DFT results

Ta2O5(110) slab (Cmmm), 14.9 Å thick by HSE06@PBE → E_vac − E_VBM 7.68 eV
zinc-blende CuCl(110) slab, 9.4 Å thick by HSE06 → E_vac − E_VBM 6.44 eV
In2GaP3 (Imm2), (010) surface, 12.1 Å film by LDA → E_vac − E_VBM 5.21 eV
gamma-GaSe (R3m), sheet, 1 layer by PBE0@PBE → E_vac − E_VBM 6.70 eV; vs lab value: GaSe (P-6m2): ionisation energy 5.4 eV (ultraviolet photoemission in ultrahigh vacuum)
WSTe (R3m), freestanding sheet, 1L nanosheet by r2SCAN+rVV10 (remark: doubtful) → E_vac − E_VBM 4.49 eV
cuprite Cu2O(111) slab, 4.9 Å thick by PBE+U → E_vac − E_VBM 5.39 eV; vs lab value: ionisation energy 5.78 eV ((111) face, 90 K, 6 eV laser photoemission)
BaLiTeF (P4/nmm), (100) surface, 8.9 Å film by PBEsol → E_vac − E_VBM 3.92 eV
GeBiSbS4 (R3m), freestanding sheet, 1L nanosheet by rev-vdW-DF2 (remark: doubtful) → E_vac − E_VBM 6.04 eV
CdZnTe2 (R3m), (11-20) surface, 9.0 Å film by r2SCAN → E_vac − E_VBM 5.57 eV
In5P3As2 (R3m), (11-20) surface, 8.4 Å film by PBEsol → E_vac − E_VBM 5.10 eV
La2GaAlO6(100) slab (I4/m), 8.1 Å thick by PBEsol → E_vac − E_VBM 6.17 eV
Au2WS4 (P-42m), freestanding sheet, 3-layer by LDA → E_vac − E_VBM 5.29 eV